Formula, Symmetry, Method, Spin contribution to the magnetization [T], experiment
Al4ZnFe3, "P4/mmm, no. 123", r2SCAN + SOC, 0.32, -
Al2Co9Y, "P4/mbm, no. 127", r2SCAN + SOC, 1.08, -
Cu3Au-type Mn3Sb, -, r2SCAN + SOC, 0.57, -
Co21Mo2B6, "Fm-3m, no. 225", r2SCAN + SOC, 1.03, -
Fe9Hf2Y, "R-3m, no. 166", r2SCAN + SOC, 1.23, -
ZnAg5F8, "I-4, no. 82", r2SCAN + SOC, 0.06, -
ZrCo4Pd, F-43m, r2SCAN + SOC, 0.94, -
FeTi5Sb2, "I4/mcm, no. 140", r2SCAN + SOC, 0.20, -
TiCo2Ge, "Fm-3m, no. 225", r2SCAN + SOC, 0.48, "saturation moment per atom = 0.5 μB (low temperature compared to Tc, SQUID magnetometry)"
ZnFe3Mn2, "P4/mmm, no. 123", r2SCAN + SOC, 0.41, -
Cr4HgSe8, "F-43m, no. 216", r2SCAN + SOC, 0.41, -
MnZr6Si2, "P-62m, no. 189", r2SCAN + SOC, 0.14, -
V4GaTe4Se4, "F-43m, no. 216", r2SCAN + SOC, 0.19, -
GdNaFr2Br6, "Fm-3m, no. 225", r2SCAN + SOC, 0.23, -
Fe2Ge, "Pnma, no. 62", r2SCAN + SOC, 1.51, -
Mn4AgS8, "F-43m, no. 216", r2SCAN + SOC, 0.61, -
Rb3GdB2O6, "P-3m1, no. 164", r2SCAN + SOC, 0.42, -
FeRhIrZn, F-43m, r2SCAN + SOC, 0.94, -
MgMnCu4, F-43m, r2SCAN + SOC, 0.59, -
NiFe5, "P4/mmm, no. 123", r2SCAN + SOC, 2.41, -
Ti2FeRh, Fm-3m, r2SCAN + SOC, 0.18, -
beta-NiZn, Pm-3m, r2SCAN + SOC, 0.09, -
Eu(OH)I, C2/m, r2SCAN + SOC, 0.88, -
CoMnZrSi2, "I-4m2, no. 119", r2SCAN + SOC, 0.73, -
FeCrVNb, "F-43m, no. 216", r2SCAN + SOC, 0.23, -
EuK6Br8, "Fm-3m, no. 225", r2SCAN + SOC, 0.15, -
V5Fe3, P4/mmm, r2SCAN + SOC, 0.10, -
Rh2MnZr, "Fm-3m, no. 225", r2SCAN + SOC, 0.90, -
TiNbMnCo, F-43m, r2SCAN + SOC, 0.24, -
VMg3Rb4F12, "Im-3m, no. 229", r2SCAN + SOC, 0.13, -
quaternary Heusler MnFeNiGa, F-43m, r2SCAN + SOC, 0.95, "saturation moment per atom = 0.8625 μB (5 K, SQUID magnetometry)"
Co20Mn3B6, "Fm-3m, no. 225", r2SCAN + SOC, 1.53, "Co20Mn3B6 (alloy, Fm-3m): saturation moment per atom = 0.6931 μB (6 K, SQUID magnetometry)"